Simulation summary

| compound | space group | case | measured | method | remark | top zone-centre optical mode [cm⁻¹] |
|---|---|---|---|---|---|---|
| rhombohedral TaSiGe₂ | R3m, #160 | - | - | PET-MAD-S 1.6 (machine-learned potential) | without LO-TO splitting | 357 |
| luzonite Al₀.₂₅Ga₀.₇₅As | P4̄3m, #215 | - | - | PET-OMAD-S (machine-learned potential) | without LO-TO splitting | 344 |
| orthorhombic CuInSn₂O₆ | Amm2, #38 | - | - | SevenNet-0 (machine-learned potential) | without LO-TO splitting | 745 |
| SiGe | R-3m | -1% uniaxial strain along [11-20] | Si0.5Ge0.5 (diamond-type random alloy, Fd-3m): highest zone-centre phonon 490 cm⁻¹ (film, 300 K, Raman scattering) | GGA-PBEsol | without LO-TO splitting | 468 |
| tetragonal Pt₂NCl | P4̄m2, #115 | - | - | GGA-PBEsol | without LO-TO splitting | 739 |
| tetragonal ordered Sn₀.₂₅Si₀.₇₅ | P4̄m2, #115 | - | - | GGA-PBE | without LO-TO splitting | 442 |
| tetragonal HgMgSeTe | P4/mmm, #123 | - | - | PET-OMat-S (machine-learned potential) | without LO-TO splitting | 171 |
| orthorhombic CoCu₂Al₂ | Imm2, #44 | - | - | MACE-MPA-0 (machine-learned potential) | without LO-TO splitting | 321 |
| TiNbSi2 | Pmm2 | - | - | PET-OMat-S (machine-learned potential) | without LO-TO splitting | 405 |
| Pd5NiGe3 | Amm2 | - | - | SevenNet-l3i5 (machine-learned potential) | without LO-TO splitting | 241 |
| Rb2Ca2Cl5Br | Cmmm | on the lattice of Cs2Ca2Cl5Br | - | PET-MAD-S 1.6+D3(BJ) (machine-learned potential) | without LO-TO splitting | 284 |
| orthorhombic BaSi | Cmcm, #63 | at 0.5 GPa | - | SevenNet-l3i5 (machine-learned potential) | without LO-TO splitting | 261 |
| trigonal AuCuSn₂ | P3̄m1, #164 | -1.2% uniaxial strain along [0001] | - | GGA-PBEsol | without LO-TO splitting | 224 |
| monoclinic Ti₂PdNiSi₂ | P2₁/m, #11 | - | - | PET-OMat-S (machine-learned potential) | without LO-TO splitting | 396 |
| orthorhombic SiC | Pnnm, #58 | - | SiC (3-layer polytype, F-43m): highest zone-centre phonon 795 cm⁻¹ (Raman) | GGA-PBEsol | without LO-TO splitting | 946 |
| cubic GaN | - | - | highest zone-centre phonon 552 cm⁻¹ | GFN1-xTB (tight binding) | without LO-TO splitting | 409 |